Computed values

We ran DFT (PBEsol) on ordered Zn0.5Cd0.5S0.25Se0.25Te0.5 (space group Pmm2, no. 25) and found that its calculated band gap is 0.41 eV. We ran DFT-LDA on GeSn2Cu3O6 (space group Pmm2, no. 25) (at 6 GPa) and found that its electronic DOS in a window of about ±0.4 eV centered on the Fermi energy is 0.414 states/eV per atom, its spin polarisation near the Fermi level is -44.33 % and its highest spin magnetic moment among all atomic sites is 0.444 μ_B. We ran DFT-LDA on hexagonal MoTe2 (-1% biaxial strain parallel to (0001)) and found that its energy difference ΔE with respect to the unstrained lattice is 2.614 meV per atom and its average in-plane stress (tensile positive) is -1.716 GPa. We ran SevenNet-l3i5 (machine-learned potential) on Al7P4As2Sb (space group Cm, no. 8) and found that its compression modulus is 70 GPa. We ran optB86b-vdW on hexagonal close-packed Os and found that its atomic volume is 14.2 Å³ per atom. Experimentally, Os (P63/mmc) has a volume of 13.99 Å³/atom (diffraction). When the Ni-Au compound Ni3Au5 (space group P4mm, no. 99) is calculated with PET-OMat-S (machine-learned potential), the heat of formation is 0.05 eV atom⁻¹. We ran DFT (PBEsol) on ordered InAs0.5Sb0.5 (space group P-4m2, no. 115) and found that its crystal density is 5.639 g/cm³, its mean nearest-neighbour (NN) spacing is 2.703 Å, its lattice parameter along the a axis is 4.462 Å, its lattice parameter c is 6.305 Å and its mean bond length between the In site and its 4 nearest neighbours is 2.733 Å. When rock-salt ScN is calculated with DFT-LDA, the polycrystalline longitudinal sound velocity is 9.974 km s⁻¹, the polycrystalline transverse sound velocity is 6.170 km s⁻¹ and the ΘD (elastic) is 914.5 K. As measured, it has a Debye temperature of 721 K. We ran PBE+D3(BJ) on ordered MoS1.5Se0.5 (space group P3m1, no. 156) (uniaxial strain ∥ [11-20]: -0.5%) and found that its atomic volume is 17.8 Å³ per atom. When ordered AlP0.5As0.25Sb0.25 (space group Pmm2, no. 25) (uniaxial strain ∥ [100]: +1.5%) is calculated with PBE0@PBE, the calculated band gap is 1.98 eV. We ran DFT (PBE) on ordered Sc0.25Al0.25In0.5N (space group P2/m, no. 10) (+2% (001) biaxial strain, out-of-plane dimension fixed) and found that its lowest zone-center optical phonon frequency (negative if imaginary) is 66.53 cm-1. We ran DFT-LDA on xenotime-type ScPO4 (+1% biaxial strain parallel to (001)) and found that its directional harmonic mean hole mass ⟨1/mh*⟩⁻¹ is 2.388 m_e, its energy difference ΔE with respect to the unstrained lattice is 1.940 meV per atom and its average in-plane stress (tensile positive) is 2.990 GPa.